When zinc-blende AlP in F-43m is calculated with GFN1-xTB (tight binding), the cell volume per atom is 21 Å3/atom. We ran GGA-PBEsol on H$_{4}$Na$_{2}$Pt in I4/mmm, no. 139 (biaxial ε$_{∥}$ = +2%, (001) plane) and found that its cell volume per atom is 13 Å3/atom. Experimentally, unstrained H4Na2Pt (I4/mmm) has a volume of 13.49 Å³/atom (diffraction).